Calculated properties

Within DFT-PBE, Ba2ZnSeO6 (space group Fm-3m) (remark: without LO-TO splitting) is found to have a highest zone-center phonon of 581 cm-1. WTeMoO9 (space group P3m1) was studied in DFT (LDA), where its computed band gap equals 1.23 eV. TaWSi4 (space group Cmmm) (-1.5% uniaxial strain along [001]) was studied in AM05, where its density of states within about 0.2 eV of the Fermi level equals 0.239 states/eV per atom. Cs4SnGeBr12 (space group R-3m) was studied in SevenNet-0 (machine-learned potential), where its bulk modulus equals 8 GPa. InB5N3Sb3 (space group C2) was studied in PET-MAD-S 1.6+D3(BJ) (machine-learned potential), where its formation energy equals 0.19 eV/atom. Within r²SCAN+D3(BJ), BeZnS2 (space group P3m1) is found to have a lowest optical phonon at the zone centre (negative if imaginary) of 113.9 cm⁻¹. Within DFT (r2SCAN), Ge2Si (space group I-4m2) (-1% biaxial strain in the (001) plane) is found to have a computed smallest direct gap of 0.769 eV. SrMg2N2 (space group P-3m1) was studied in PBE0, where its computed band gap equals 3.46 eV. Within LAK, WReO6 (space group P4/mmm) (remark: doubtful) is found to have a density of states within about 0.4 eV of the Fermi level of 0.167 states/eV per atom. Within DFT (LDA), Hf2CN (space group P2/m) (remark: doubtful: it includes the strain energy of another functional's geometry) is found to have an energy relative to the Pm order of -6.450 meV/atom. Within DFT-PBEsol, a 2D form of ordered Ta0.75Nb0.25Se2 is found to have a density of states within about 0.2 eV of the Fermi level of 0.399 states/eV per atom. LuYIn4Ga2 (space group Pmm2) was studied in SevenNet-0 (machine-learned potential), where its bulk modulus equals 53 GPa. Within DFT (r2SCAN), hexagonal BaTiS3 (space group P63/mmc) is found to have a volume of 23.3 Å³/atom. Experiment gives it a volume of 22.92 Å³/atom (diffraction). NbMoSe4 (space group Cm) (+0.75% strain applied along the [100] axis) was studied in r²SCAN+D3(BJ), where its longest distance from Nb to its first shell of neighbours equals 2.593 Å and its mean transverse strain equals -0.073 %. Within GW (G0W0 from PBE), 3R-molybdenum disulfide is found to have a computed band gap of 1.10 eV. Within hybrid DFT (HSE06), ordered Ge0.25Si0.75O2 (space group C2) (lattice parameters set to SnSi3O8 values) is found to have a computed smallest direct gap of 6.518 eV. AuAg3In2 (space group P-6m2) (under 2 GPa pressure) was studied in DFT-PBEsol, where its density of states within about 0.2 eV of the Fermi level equals 0.225 states/eV per atom. Within PW91, a 2D form of HfVSe4 is found to have a magnetic moment of 0.19 μB/atom. Within DFT-PBE, InBN2 (space group P-4m2) (+0.5% strain applied along the [110] axis) is found to have a lattice constant a of 2.950 Å, a lattice constant c of 4.692 Å, a density of 6.248 g/cm³, a mean distance to the nearest neighbour of 1.794 Å, a shortest distance from B to its first shell of neighbours of 1.680 Å and a longest distance from B to its first shell of neighbours of 1.680 Å. Within revTPSS, a 2D form of ZrPtSe2Te2 (under an in-plane biaxial strain of +3%) (remark: doubtful) is found to have an ionization potential of 5.12 eV. ordered W0.5Mo0.5N (space group P3m1) (+3% biaxial (10-10) strain at constant perpendicular cell length) was studied in DFT-PBE, where its mean distance to the nearest neighbour equals 2.061 Å, its shortest distance from W to its first shell of neighbours equals 2.040 Å and its longest distance from W to its first shell of neighbours equals 2.113 Å. Within RPBE, TiP-type HfP (space group P63/mmc) is found to have a volume of 18.4 Å³/atom. K2Na2GeSe4 (space group Fddd) was studied in SevenNet-l3i5+D3(BJ) (machine-learned potential), where its formation energy equals -0.96 eV/atom. MnFeNi (space group I4mm) (+1.5% biaxial strain in the (001) plane) was studied in DFT-PBEsol, where its volume equals 10.3 Å³/atom.